Y$_2$Sc$_3$N$_5$ (No. 12) by mBEEF => volume 12.8 Å³/atom
rock-salt cadmium(II) oxide, (001)-plane biaxial strain: -1.6% by PET-OMAD-S (machine-learned potential) => volume 12.8 Å³/atom; vs measured: unstrained CdO (Fm-3m): volume 12.95 Å³/atom (diffraction)
LaPt (Cmcm) by GGA-PBEsol => volume 24.3 Å³/atom
ordered CdS$_{0.4}$Se$_{0.6}$ (No. 160), (0001)-plane biaxial strain: +1% by r²SCAN => volume 27.7 Å³/atom
LiTcF$_6$ (No. 225) by rVV10 => volume 14.5 Å³/atom
NbTeSe$_4$ (No. 15) by rev-vdW-DF2 => volume 25.5 Å³/atom
chalcopyrite CuBSe2 (I-42d), -1.5% uniaxial strain along [110] by PET-MAD-S 1.6 (machine-learned potential) => volume 16.8 Å³/atom
ordered PdSi$_{0.25}$Ge$_{0.75}$ (No. 25) by r²SCAN => volume 19.9 Å³/atom
Zr$_2$Co$_2$Zn (No. 12) by PET-OMat-S (machine-learned potential) => volume 15.9 Å³/atom
Na2SeI4 (I4/mmm) by optB88-vdW => volume 37.3 Å³/atom
Cs2Rb2BeAsP (R3m), +1.5% biaxial strain in the (0001) plane by GGA-PBEsol => volume 39.1 Å³/atom
GeSi$_2$ (No. 141), 1.5 GPa by DFT-LDA => volume 20.2 Å³/atom
HfPtSSe$_3$ (No. 156), (0001)-plane biaxial strain: +3% by HSE06+D3 => volume 23.6 Å³/atom
Rh$_3$PtAl$_4$ (No. 123) by GGA-PBEsol => volume 13.4 Å³/atom
La$_6$Pb$_3$O$_2$ (No. 139) by HSE => volume 29.5 Å³/atom
ordered Mg$_{0.25}$Hg$_{0.75}$Te (No. 115) by PET-OMAD-S+D3(BJ) (machine-learned potential) => volume 33.0 Å³/atom
ordered ZrTiSi$_{0.5}$Ge$_{0.5}$ (No. 74) by r²SCAN => volume 17.9 Å³/atom
Sc$_2$GeSb$_2$Te$_7$ (No. 164), (0001)-plane biaxial strain: +1% by rVV10 => volume 32.3 Å³/atom
Al2Ge2O7 (C2/m) by GGA-PBEsol => volume 10.8 Å³/atom; vs measured: Al2Ge2O7 (C2/c): volume 11.39 Å³/atom (diffraction)
LaTi$_2$Zn$_4$ (No. 139) by GGA-PBEsol => volume 17.2 Å³/atom
Cs2ThCl4Br2 (C2/m) by GGA-PBEsol => volume 34.7 Å³/atom
BaCdPb (No. 194) by WC (remark: doubtful: it relaxed to a cell whose proportions differ from the given one's by over 8%) => volume 32.7 Å³/atom
δ-AuSn (P63/mmc), +0.5% uniaxial strain along [0001] by HSE => volume 23.1 Å³/atom; vs measured: unstrained AuSn (P63/mmc): volume 22.35 Å³/atom (diffraction)
Cu$_2$SnTe$_3$ (No. 44), 3 GPa by r²SCAN => volume 27.3 Å³/atom
Mg$_2$Hf$_2$Zr (No. 139) by r²SCAN+SOC => volume 22.3 Å³/atom
ordered Sc$_{0.25}$Al$_{0.75}$N (No. 38), (010)-plane biaxial strain: +1% by GGA-PBEsol => volume 11.6 Å³/atom
Pd$_2$Sn$_3$ (No. 164) by r²SCAN => volume 21.5 Å³/atom
MgGeZn$_2$S$_4$ (No. 25) by HSE => volume 25.1 Å³/atom
ZrAl$_2$B$_6$ (No. 166) by PET-OMAD-S (machine-learned potential) => volume 9.2 Å³/atom
Sr2HgAs2 (Cmc21) by HSE => volume 28.9 Å³/atom
MgSiO3 (R32), at 4 GPa by GGA-PBEsol => volume 8.6 Å³/atom; vs measured: MgSiO3 (Pbca) at ambient pressure: volume 10.42 Å³/atom (diffraction)
ZrSSe (No. 156) by vdW-DF => volume 26.7 Å³/atom